Computed values

We ran G₀W₀@r2SCAN on B1 Bi1 O3 (P21/c, #14) (start: r²SCAN) and found that its minimum direct band gap Eg (G0W0 on r2SCAN) is 5.17 eV and its energy of the minimum direct gap above Eg in r²SCAN-based G₀W₀ is 0.12 eV.
When rhombohedral Al4C3 (start: r²SCAN) is calculated with G₀W₀@r2SCAN, the minimum direct band gap Eg (G0W0 on r2SCAN) is 3.12 eV and the energy of the minimum direct gap above Eg in r²SCAN-based G₀W₀ is 0.71 eV.
When Ca3 Se4 Sn1 (Pm-3m, #221) (start: r²SCAN) is calculated with G₀W₀@r2SCAN, the minimum direct band gap Eg (G0W0 on r2SCAN) is 0.46 eV and the energy of the minimum direct gap above Eg in r²SCAN-based G₀W₀ is 0.00 eV.
When MgNb2O6 (Pbcn) (start: r²SCAN) is calculated with G₀W₀@r2SCAN, the minimum direct band gap Eg (G0W0 on r2SCAN) is 5.69 eV and the energy of the minimum direct gap above Eg in r²SCAN-based G₀W₀ is 0.00 eV. As measured, MgNb2O6 (Pbcn) has an optical gap of 4.2 eV (single crystal, 15 K, optical absorption edge).
When Ca5Ga6O14 (Cmc21) (start: r²SCAN) is calculated with G₀W₀@r2SCAN, the minimum direct band gap Eg (G0W0 on r2SCAN) is 5.82 eV and the energy of the minimum direct gap above Eg in r²SCAN-based G₀W₀ is 0.00 eV.
We ran G₀W₀@r2SCAN on As3 K1 Sn3 (Pnma, #62) (start: r²SCAN) and found that its minimum direct band gap Eg (G0W0 on r2SCAN) is 1.21 eV and its energy of the minimum direct gap above Eg in r²SCAN-based G₀W₀ is 0.23 eV.
When Sr2ZnGe2O7 melilite (start: r²SCAN) is calculated with G₀W₀@r2SCAN, the minimum direct band gap Eg (G0W0 on r2SCAN) is 6.04 eV and the energy of the minimum direct gap above Eg in r²SCAN-based G₀W₀ is 0.00 eV. In the lab, Sr2ZnGe2O7 (P-421m) shows a band gap of 4.31 eV (powder, 295 K, diffuse reflectance).
We ran G₀W₀@r2SCAN on ordered Ge0.75Si0.25 (P-4m2, #115) (start: r²SCAN) and found that its minimum direct band gap Eg (G0W0 on r2SCAN) is 1.28 eV and its energy of the minimum direct gap above Eg in r²SCAN-based G₀W₀ is 0.25 eV.
We ran G₀W₀@r2SCAN on Au1 Er1 Sr1 Te3 (Cmcm, #63) (start: r²SCAN) (remark: 4f levels left out) and found that its minimum direct band gap Eg (G0W0 on r2SCAN) is 1.87 eV and its energy of the minimum direct gap above Eg in r²SCAN-based G₀W₀ is 0.21 eV.
When In1 Sb1 Te1 (Pnma, #62) (start: r²SCAN) is calculated with G₀W₀@r2SCAN, the minimum direct band gap Eg (G0W0 on r2SCAN) is 1.16 eV and the energy of the minimum direct gap above Eg in r²SCAN-based G₀W₀ is 0.00 eV.
We ran G₀W₀@r2SCAN on ilmenite-type MgSnO3 (start: r²SCAN) and found that its minimum direct band gap Eg (G0W0 on r2SCAN) is 5.68 eV and its energy of the minimum direct gap above Eg in r²SCAN-based G₀W₀ is 0.22 eV.
When Al1 As1 Ga2 Se3 (Cm, #8) (start: r²SCAN) is calculated with G₀W₀@r2SCAN, the minimum direct band gap Eg (G0W0 on r2SCAN) is 1.78 eV and the energy of the minimum direct gap above Eg in r²SCAN-based G₀W₀ is 0.11 eV.
When Bi2Al4O9 (Pbam) (start: r²SCAN) is calculated with G₀W₀@r2SCAN, the minimum direct band gap Eg (G0W0 on r2SCAN) is 4.87 eV and the energy of the minimum direct gap above Eg in r²SCAN-based G₀W₀ is 0.00 eV.
We ran G₀W₀@r2SCAN on Ho1 K1 O2 (R-3m, #166) (remark: 4f levels left out) and found that its minimum direct band gap Eg (G0W0 on r2SCAN) is 6.42 eV and its energy of the minimum direct gap above Eg in r²SCAN-based G₀W₀ is 0.00 eV.
We ran G₀W₀@r2SCAN on K4Hf5O12 (P-3m1) (start: r²SCAN) and found that its minimum direct band gap Eg (G0W0 on r2SCAN) is 5.40 eV and its energy of the minimum direct gap above Eg in r²SCAN-based G₀W₀ is 0.00 eV.
We ran G₀W₀@r2SCAN on Nd1 Sb3 Se6 (P21/m, #11) (start: r²SCAN) (remark: 4f levels left out) and found that its minimum direct band gap Eg (G0W0 on r2SCAN) is 1.31 eV and its energy of the minimum direct gap above Eg in r²SCAN-based G₀W₀ is 0.09 eV.
When 6H-SiC (P63mc) (start: r²SCAN) is calculated with G₀W₀@r2SCAN, the minimum direct band gap Eg (G0W0 on r2SCAN) is 4.46 eV. Measurements on SiC (3C, F-43m) find a smallest direct gap of 6.0 eV (298 K).
We ran G₀W₀@r2SCAN on Ca1 Sn1 Sr1 (Pnma, #62) (start: r²SCAN) and found that its minimum direct band gap Eg (G0W0 on r2SCAN) is 0.84 eV and its energy of the minimum direct gap above Eg in r²SCAN-based G₀W₀ is 0.00 eV.
When PbSb2O6-type CaSb2O6 (P-31m) (start: r²SCAN) is calculated with G₀W₀@r2SCAN, the minimum direct band gap Eg (G0W0 on r2SCAN) is 5.92 eV and the energy of the minimum direct gap above Eg in r²SCAN-based G₀W₀ is 0.33 eV.
When Li2 O2 Pd1 (Immm, #71) is calculated with G₀W₀@r2SCAN, the minimum direct band gap Eg (G0W0 on r2SCAN) is 3.93 eV and the energy of the minimum direct gap above Eg in r²SCAN-based G₀W₀ is 0.46 eV.
We ran G₀W₀@r2SCAN on ordered Ga0.5Al1.5O3 (P-1, #2) (start: r²SCAN) and found that its minimum direct band gap Eg (G0W0 on r2SCAN) is 7.24 eV and its energy of the minimum direct gap above Eg in r²SCAN-based G₀W₀ is 0.19 eV. As measured, Ga0.5Al1.5O3 (alloy, R-3c) has a band gap of 7.88 eV (film, XPS energy-loss onset).
When O6 Sn2 Zr1 (P-31m, #162) (start: r²SCAN) is calculated with G₀W₀@r2SCAN, the minimum direct band gap Eg (G0W0 on r2SCAN) is 5.51 eV and the energy of the minimum direct gap above Eg in r²SCAN-based G₀W₀ is 0.00 eV.
We ran G₀W₀@r2SCAN on yavapaiite-type BaGe(PO4)2 (C2/m) (start: r²SCAN) and found that its minimum direct band gap Eg (G0W0 on r2SCAN) is 8.08 eV and its energy of the minimum direct gap above Eg in r²SCAN-based G₀W₀ is 0.09 eV.
When Be1 Cd3 S4 (I-42m, #121) (start: r²SCAN) is calculated with G₀W₀@r2SCAN, the minimum direct band gap Eg (G0W0 on r2SCAN) is 3.06 eV and the energy of the minimum direct gap above Eg in r²SCAN-based G₀W₀ is 0.00 eV.
When In2TeSe (P-6m2) (start: r²SCAN) is calculated with G₀W₀@r2SCAN, the minimum direct band gap Eg (G0W0 on r2SCAN) is 0.99 eV and the energy of the minimum direct gap above Eg in r²SCAN-based G₀W₀ is 0.00 eV.
When MgB4 (Pnma) (start: r²SCAN) is calculated with G₀W₀@r2SCAN, the minimum direct band gap Eg (G0W0 on r2SCAN) is 1.22 eV and the energy of the minimum direct gap above Eg in r²SCAN-based G₀W₀ is 0.43 eV.
We ran G₀W₀@r2SCAN on ordered AlSb0.5As0.5 (P-4m2, #115) (start: r²SCAN) and found that its minimum direct band gap Eg (G0W0 on r2SCAN) is 1.63 eV and its energy of the minimum direct gap above Eg in r²SCAN-based G₀W₀ is 0.00 eV.
We ran G₀W₀@r2SCAN on Al5 As3 Se3 (Pmm2, #25) (start: r²SCAN) and found that its minimum direct band gap Eg (G0W0 on r2SCAN) is 2.66 eV and its energy of the minimum direct gap above Eg in r²SCAN-based G₀W₀ is 0.00 eV.
When BaCuSiTe3 (Pc) (start: r²SCAN) is calculated with G₀W₀@r2SCAN, the minimum direct band gap Eg (G0W0 on r2SCAN) is 2.39 eV and the energy of the minimum direct gap above Eg in r²SCAN-based G₀W₀ is 0.09 eV.
When ordered Mg0.5Zn0.5SiP2 (I-4, #82) (start: r²SCAN) is calculated with G₀W₀@r2SCAN, the minimum direct band gap Eg (G0W0 on r2SCAN) is 2.20 eV and the energy of the minimum direct gap above Eg in r²SCAN-based G₀W₀ is 0.00 eV.
We ran G₀W₀@r2SCAN on zinc blende CdSe (F-43m, #216) (start: r²SCAN) and found that its minimum direct band gap Eg (G0W0 on r2SCAN) is 1.74 eV and its energy of the minimum direct gap above Eg in r²SCAN-based G₀W₀ is 0.00 eV. Experimentally, it has a band gap of 1.68 eV (zincblende, 298 K).
We ran G₀W₀@r2SCAN on Al1 Mg1 N1 O1 (R3m, #160) (start: r²SCAN) and found that its minimum direct band gap Eg (G0W0 on r2SCAN) is 5.48 eV and its energy of the minimum direct gap above Eg in r²SCAN-based G₀W₀ is 0.00 eV.